TaB (Cmcm) by r2SCAN → incompressibility 301 GPa; vs experiment: bulk modulus 302 GPa (compression measurement)
α-mercurous molybdate by HSE06 → calculated bandgap 2.66 eV
protactinium uranium titanium oxide (PaUTiO6) (Pc) by r2SCAN → V_avg (vs. Li, lower cutoff 0.05 V) 0.27 V, Li storage capacity down to 0.05 V 510 mAh/g, relative volume change upon reaction with lithium down to 0.05 V 77 %
calcium silver bismuth sulfide (Ca2AgBiS4) (Fmmm) by r2SCAN → volume per atom 22.9 Å³/atom
cerium magnesium osmium boride (CeMgOs2B8) (Amm2) by r2SCAN → formation energy from the elements -0.38 eV atom⁻¹
MoPt2-type VPt2 (Immm) by r2SCAN → calculated bandgap 0.00 eV
CsTlPo (P-43m) by PBE → density ρ 6.08 g/cm^3, cohesive energy per atom 2.23 eV atom⁻¹
indium gallium bromide (In3GaBr4) (Pmma) by r2SCAN+rVV10 → total magnetic moment per atom 0.00 Bohr magnetons per atom
potassium mercury fluoride (KHgF3) (Pm-3m) by r2SCAN → calculated bandgap 1.08 eV
cobalt aluminum oxide (CoAlO3) (R3c) by r2SCAN → calculated smallest valence-to-conduction band separation at the same k-point 1.69 eV
thallium lutetium selenide (TlLuSe2) (P-3m1) by r2SCAN+rVV10 → volume per atom 27.8 Å³/atom
CaEu4Br4F6 (I4/mmm), gap: HSE06, wavelength: 589, thickness: 500 by an independent-particle absorption spectrum (r2SCAN, shifted to HSE06's gap) → calculated offset of the absorption edge above Eg 0.10 eV, spread of the absorption onset energy E_onset between polarisations 0.58 eV, α(589 nm) 0.00 per μm, theoretical maximum solar cell efficiency for a film 500 nm thick 1.7 %, real part of the complex refractive index at 589 nm 1.83, Δn at 589 nm 0.065
Cs2PdClF3 (Amm2) by HSE06 → calculated smallest valence-to-conduction band separation at the same k-point 3.90 eV
Cr3GaC (Pm-3m), no spin by r2SCAN → density ρ 7.04 g/cm^3, cohesive energy per atom 3.99 eV atom⁻¹, total density of states (TDOS) at EF 0.93 per eV per atom
lithium nickel nitride (Li11Ni2N5) (Cm) by r2SCAN → formation energy from the elements -0.40 eV atom⁻¹
RbAlSiS4 (I-4) by r2SCAN+rVV10 → volume per atom 26.0 Å³/atom
CrSnOsO6 (P42nm) by r2SCAN → volume per atom 10.9 Å³/atom
strontium copper oxide (SrCu2O3) (Cmmm) by HSE06 → total magnetic moment per atom 0.00 Bohr magnetons per atom
vacancy-ordered double perovskite rubidium hexachlorostannate (Fm-3m) by HSEsol → calculated smallest valence-to-conduction band separation at the same k-point 3.97 eV, calculated Eg (with SOC) 3.95 eV, density ρ 3.23 g/cm^3, formation energy ΔEcp relative to the most competing phases -132 meV atom⁻¹; vs experiment: optical gap 4.42 eV (powder, diffuse reflectance)
intermetallic Fe6NiRh (P4/mmm) by r2SCAN → density ρ 8.52 g/cm^3, formation energy ΔEcp relative to the most competing phases 23 meV atom⁻¹, cohesive energy per atom 4.85 eV atom⁻¹, total density of states (TDOS) at EF 0.49 per eV per atom
potassium ferrate(V) (K3FeO4) (Pnma) by r2SCAN+U → formation energy from the elements -1.52 eV atom⁻¹
calcium thorium iodide (Ca2ThI6) (P3m1) by HSE06 → calculated smallest valence-to-conduction band separation at the same k-point 0.99 eV
yttrium silver silicide (YAg4Si2) (Cmmm) by r2SCAN → formation energy from the elements -0.27 eV atom⁻¹
MnSiTeO6 (P312) by r2SCAN+U+rVV10 → density ρ 5.29 g/cm^3, formation energy ΔEcp relative to the most competing phases 44 meV atom⁻¹
Ni3Mo2O8(TeO3) (C2/m) by r2SCAN+U → density ρ 5.40 g/cm^3, formation energy ΔEcp relative to the most competing phases -5 meV atom⁻¹
lithium iron nitride (Li3FeN2) (Ibam) by HSE06 → total magnetic moment per atom 0.00 Bohr magnetons per atom
zinc tantalate (ZnTa2O6) (P2_1/c) by r2SCAN → volume per atom 11.4 Å³/atom; vs experiment: ZnTa2O6 (Pbcn): volume 11.32 Å³/atom (diffraction)
AlB2-type manganese diboride by r2SCAN → maximum local magnetic moment 2.90 μB, magnetization 0.00 T, magnitude of the spin polarisation of the Fermi-level density of states 0.0 %, energy advantage of parallel spin alignment over the best alternative arrangement -212 meV per magnetic atom; vs experiment: ordered moment 2.6 μB (powder, for Mn, neutron diffraction), saturation moment per atom 0.0833 μB (AlB2 type, bulk magnetic measurements)
CaNi4Sn2 (I4/mcm) by PBEsol+DMFT at 600 K with a fixed double counting, paramagnetic → paramagnetic DMFT band gap 0.0 eV, DMFT mass enhancement 1.3, Sommerfeld parameter γ per f.u. in dynamical mean-field theory (DMFT) 10.9 mJ/(mol K²), maximum DMFT instantaneous local moment √⟨m_z²⟩ 0.95 μB, largest long-lived local moment of the paramagnet along a single axis from dynamical mean-field theory 0.1 μB
CsCuNiF6 (Imma) by r2SCAN → volume per atom 14.6 Å³/atom
intermetallic Ta2V3Be (P6_3/mmc) by r2SCAN → volume per atom 14.1 Å³/atom
barium magnesium arsenide (BaMg2As2) (I4/mmm) by r2SCAN+rVV10 → density ρ 4.37 g/cm^3, formation energy ΔEcp relative to the most competing phases 30 meV atom⁻¹, cohesive energy per atom 3.52 eV atom⁻¹